First-principles data

We ran N12-SX on the NaBaAgSnSe<sub>4</sub>(100) surface (I-4) (11.1 Å film) and found that its theoretical smallest direct gap is 2.296 eV.
We ran PBEsol on the ordered CdS<sub>0.2</sub>Te<sub>0.8</sub>(11-20) surface (R3m) (4.5 Å film) and found that its theoretical smallest direct gap is 2.002 eV.
We ran HSE06+D3 on a sheet of ZrS2I2 (C2/m) (4 layers) and found that its theoretical smallest direct gap is 2.281 eV.
We ran HISS on the Pb<sub>3</sub>Sn<sub>2</sub>SeTe<sub>4</sub>(110) surface (I4/mmm) (6.3 Å film) and found that its theoretical smallest direct gap is 1.110 eV.
We ran r2SCAN+rVV10 on Mg<sub>2</sub>Cd<sub>3</sub>Se<sub>3</sub>Te<sub>2</sub> (R3m) and found that its theoretical smallest direct gap is 0.838 eV.
We ran HSE06 on the (11-20) surface of NaLiTa2S4 (P-3m1) (8.3 Å film) and found that its theoretical smallest direct gap is 0.600 eV.
We ran HSE03 on the (100) surface of BaSnNb2O8 (C2/m) (13.5 Å film) and found that its theoretical smallest direct gap is 2.784 eV.
When a freestanding sheet of InSnTe (R-3m) (2 layers) is calculated with HSE06+D3(BJ), the theoretical smallest direct gap is 0.717 eV.
We ran HSE06 on MgCd<sub>3</sub>STe<sub>3</sub> (P3m1) and found that its theoretical smallest direct gap is 1.632 eV and its hole mass (harmonic mean over directions) is 0.314 m_e.
We ran HSE06 on the Cu<sub>2</sub>GeSe<sub>2</sub>Te(010) surface (Imm2) (11.9 Å film) and found that its theoretical smallest direct gap is 0.860 eV.
We ran HSE12 on RhAsP (P2<sub>1</sub>) and found that its theoretical smallest direct gap is 1.078 eV.
When the HfGeO<sub>4</sub>(100) surface (P4/nbm) (5.1 Å film) is calculated with TASK, the theoretical smallest direct gap is 5.612 eV.
We ran sX-LDA on NaCaP (F-43m) and found that its theoretical smallest direct gap is 2.231 eV.
We ran HSE06 on the SrCuBiS<sub>3</sub>(010) surface (P2<sub>1</sub>/m) (3.9 Å film) and found that its theoretical smallest direct gap is 2.479 eV.
When the perovskite SrHfS<sub>3</sub>(100) surface (14.1 Å film) is calculated with r2SCAN, the theoretical smallest direct gap is 2.052 eV.
We ran HSE12 on a freestanding sheet of PtSSe (C2/m) (2 layers) and found that its theoretical smallest direct gap is 2.088 eV.
We ran HSE06 on the double perovskite Ca<sub>2</sub>MgWO<sub>6</sub>(010) surface (5.6 Å film) and found that its theoretical smallest direct gap is 4.441 eV.
When the ordered Cd<sub>0.5</sub>Hg<sub>0.5</sub>S(100) surface (Pna2<sub>1</sub>) (3.6 Å film) is calculated with LDA, the theoretical smallest direct gap is 1.445 eV.
When the Al<sub>2</sub>BPAs<sub>2</sub>(11-20) surface (P3m1) (5.6 Å film) is calculated with HISS+SOC, the theoretical smallest direct gap is 1.008 eV.
When the HgZn<sub>2</sub>Se<sub>2</sub>Te(11-20) surface (P3m1) (6.3 Å film) is calculated with HISS, the theoretical smallest direct gap is 2.447 eV.
We ran rVV10 on a sheet of ZrBrCl (R3m) (1 layer) and found that its theoretical smallest direct gap is 1.500 eV.
When the Y<sub>2</sub>Te<sub>3</sub>(001) surface (Fddd) (19.3 Å film) is calculated with HSE06, the theoretical smallest direct gap is 1.544 eV.
Experiment gives bulk Bi2Te2Se (kawazulite, rhombohedral tetradymite-type, R-3m) a band gap of 0.3 eV (single crystal, 295 K, infrared reflectance with Kramers-Kronig analysis). We ran HSE12s on the Bi<sub>2</sub>Te<sub>2</sub>Se(010) surface (P2<sub>1</sub>/m) (6.5 Å film) (remark: doubtful: the cell's symmetry or starting geometry may have kept it from a lower structure) and found that its theoretical smallest direct gap is 0.985 eV.
We ran HISS on the Hf<sub>2</sub>N<sub>2</sub>Se(100) surface (Immm) (12.4 Å film) and found that its theoretical smallest direct gap is 1.559 eV.
We ran HISS on the InAlBP<sub>3</sub>(100) surface (Pmn2<sub>1</sub>) (11.1 Å film) and found that its theoretical smallest direct gap is 2.118 eV.
We ran HSE06 on the Li<sub>2</sub>SrAg<sub>2</sub>P<sub>2</sub>(10-11) surface (R-3m) (11.0 Å film) and found that its theoretical smallest direct gap is 0.882 eV.
We ran r2SCAN on the ScTaO<sub>4</sub>(100) surface (Pmn2<sub>1</sub>) (3.9 Å film) and found that its theoretical smallest direct gap is 5.366 eV.
When RbCdGeAs2 (P-1) is calculated with HSE06, the theoretical smallest direct gap is 1.431 eV.
As measured, In0.5Al0.5P (alloy, F-43m) has a smallest direct gap of 2.61 eV (film, 6e+17 carriers per cm³, p-type cladding layer in laser structure, photoreflectance). We ran GW (G0W0 from r2SCAN) on ordered In<sub>0.5</sub>Al<sub>0.5</sub>P (I-42d) and found that its theoretical smallest direct gap is 2.277 eV.
We ran PBEsol on the Cd<sub>2</sub>ZnS<sub>2</sub>Te(100) surface (Imm2) (8.3 Å film) and found that its theoretical smallest direct gap is 1.443 eV.
When a sheet of Hf4ZrSe10 (C2/m) (2 layers) is calculated with r2SCAN, the theoretical smallest direct gap is 1.308 eV.
We ran HSE06@PBE on the Li<sub>2</sub>HCl(11-20) surface (R-3m) (11.6 Å film) and found that its theoretical smallest direct gap is 4.764 eV.